First-principles data

B2 CaCd was studied in LDA, where its average volume per atom equals 25 Å^3/atom. Within GFN1-xTB (tight binding), GeSi [Pmma] (-3% biaxial strain in the (010) plane, other dimensions held) (remark: without LO-TO splitting) is found to have a highest-frequency Γ mode without LO–TO splitting of 492 cm^-1. Experimentally, Si0.5Ge0.5 (diamond-type random alloy, Fd-3m) has a highest zone-centre phonon of 490 cm⁻¹ (film, 300 K, Raman scattering). Within HSE, BaMnO3 [R3m] (+4.5% biaxial strain in the (0001) plane, other dimensions held) is found to have a total magnetic moment per atom of 0.2 μ_B/atom. AlCo [P2/m] was studied in PET-OMat-S (machine-learned potential), where its formation enthalpy equals -0.4 eV atom⁻¹. In experiments on AlCo (ξ), the formation enthalpy is -110 kJ/mol, or -0.572 eV/atom. Within rev-vdW-DF2, GeSe [Cmcm] is found to have a crystallographic density Dx of 5.482 g cm⁻³, an average nearest-neighbor distance ⟨dNN⟩ of 2.529 angstrom, a lattice parameter a of 4.018 angstrom, a lattice constant b of 11.28 angstrom, a unit-cell edge length c of 4.052 angstrom and a mean Ge-site bond distance (CN = 5) of 2.788 angstrom. In experiments on GeSe (orthorhombic, Pnma), the density is 5.529 g/cm³. CuORb [I4/mmm] was studied in GLLB-SC, where its calculated lowest direct bandgap equals 3.515 eV. Within GGA-PBE, O8TiZr3 [Pmm2] is found to have a calculated lowest direct bandgap of 2.799 eV. Mg2Zn4S3Te3 [P3m1] was studied in GGA-PBEsol, where its formation enthalpy equals -0.7 eV atom⁻¹. Within GGA-PBE, orthorhombic PtSi [Pnma] (+3% uniaxial strain along [001]) is found to have a calculated bandgap of 0.0 eV. In experiments on unstrained PtSi (B31, Pnma), the band gap is 0 eV (a metal, no gap). Within PBEsol+D3(BJ), Mg2Cd2S3Se [Cmmm] (+1% biaxial strain in the (010) plane) is found to have a lowest zone-center optical phonon frequency (negative if imaginary) of -58.92 cm^-1. AlBiInP [R3m] was studied in PET-MAD-S 1.6 (machine-learned potential), where its C44 equals 22.83 GPa, its Poisson's ratio (Hill) equals 0.309, its longitudinal wave speed cL in a polycrystal equals 3.828 km s⁻¹, its transverse sound velocity vt of the polycrystalline aggregate equals 2.014 km s⁻¹ and its Debye temperature from elastic constants equals 219.6 K. Within GGA-PBEsol, GeHfN2 [C2/m] is found to have a formation enthalpy of -0.8 eV atom⁻¹.